NaCu2AmF8 [I422] by r²SCAN => E(VB) − E(VB−1) in the spin channel of the valence-band maximum 0.00 eV, absolute energy difference between the majority- and minority-spin VBMs 1.67 eV
rhombohedral Ag3Zn8Ga2 [R-3m] by r²SCAN => σ_abs/V for a small spherical nanoparticle in water at λ = 400–700 nm 8.9 μm²/μm³, σ_abs/V for a small spherical nanoparticle in water at λ = 700–1350 nm 2.3 μm²/μm³
cubic Nb6FeNi [Pm-3] by r²SCAN + spin-orbit coupling => orbital moment per Fe atom (M ∥ a) 0.050 μ_B
monoclinic Nb3WMo [C2/m] by r²SCAN => nearest-neighbour W–W distance 2.73 Å, d_NN(Nb–Mo) 2.75 Å
monoclinic C14H14Cl2N2O4Pt [C2/c] by r²SCAN+rVV10 => C 2p orbital occupancy per atom 2.7, barycentre of the filled part of the C 2p band referenced to the valence band edge E_v -5.53 eV, O 2p orbital occupancy per atom 4.4, barycentre of the filled part of the O 2p band referenced to the valence band edge E_v -4.16 eV, Cl 3p orbital occupancy per atom 5.5, barycentre of the filled part of the Cl 3p band referenced to the valence band edge E_v -1.66 eV
C16H15BrN2S2 [P-1] by HSE => calculated minimum direct band gap 3.63 eV, calculated band-gap energy (incl. SOC) 3.59 eV
tetragonal Li2CdHfF8 [I-4] by r²SCAN => distance to the convex hull 0.0 meV atom⁻¹, cohesion energy 4.89 eV per atom, density 5.62 g/cc, ΔH_f (incl. SOC) -3.416 eV per atom
rhombohedral BaNiCuGa [R3m] by r²SCAN => size of the Ni NMR quadrupolar coupling C_Q 19.3 MHz, position of the highest-frequency peak in the nickel NQR spectrum 9.64 MHz, electric field gradient (EFG) V_zz at copper nuclei 7.21 ×10²¹ V/m², asymmetry parameter η of the Cu EFG tensor 0.00, size of the Cu NMR quadrupolar coupling C_Q 38.3 MHz, position of the highest-frequency peak in the copper NQR spectrum 19.2 MHz
tetragonal LaPd2SnSb [P4/nmm] by r²SCAN => imaginary part of the interband dielectric function at 3 eV 12, imaginary part of the interband dielectric function at 5 eV 8.1
rhombohedral KZn3(CO3)4 [R32] by r²SCAN => size of the Zn NMR quadrupolar coupling C_Q 5.85 MHz, position of the highest-frequency peak in the zinc NQR spectrum 1.74 MHz
hexagonal Mg14AlSi [P-6m2] by r²SCAN => nearest-neighbour Mg–Mg distance 3.06 Å, d_NN(Mg–Si) 3.06 Å, d_NN(Mg–Al) 3.11 Å
monoclinic MnS2 (manganese disulfide) [P21/m] by r²SCAN+rVV10 => cell volume per atom 18 Å^3/atom; vs experiment: MnS2 (Pa-3): volume = 18.76 Å³/atom (diffraction)
cubic Ni6Zn2C [Fm-3m] by r²SCAN => cell volume per atom 10 Å^3/atom
orthorhombic Nb3V3Sb2 [Pmm2] by r²SCAN => second-order elastic constant C44 54.8 GPa, second-order elastic constant C55 75.0 GPa, second-order elastic constant C66 70.7 GPa
CaAl2P2 [P63/mmc] by r²SCAN shifted to the HSE06 gap => n(0) 2.97, high-frequency relative permittivity 8.80, refractive index n (λ = 589 nm) 3.36, Δn (long-wavelength limit) 0.083, birefringence at a wavelength of 589 nm 0.290, lowest photon energy with direct absorption coefficient α_dir ≥ 1 μm⁻¹ 2.49 eV
monoclinic K5AgCl6 [C2/m] by HSE => calculated energy gap 5.0 eV